luzonite (Cu3AsS4), +3% strain applied along the [100] axis / r2SCAN meta-GGA (remark: without LO-TO splitting) / highest Γ-point phonon frequency: 325 1/cm
CsCl-type MgLa / r2SCAN meta-GGA / atomic volume: 31.4 A^3/atom [experimental value: volume 31.17 Å³/atom (diffraction)]